First-principles data

## silver subfluoride (Ag2F) (space group P-3m1)
rev-vdW-DF2 results
volume per atom: 14.9 Å³ per atom
experiment: volume 14.56 Å³/atom (diffraction)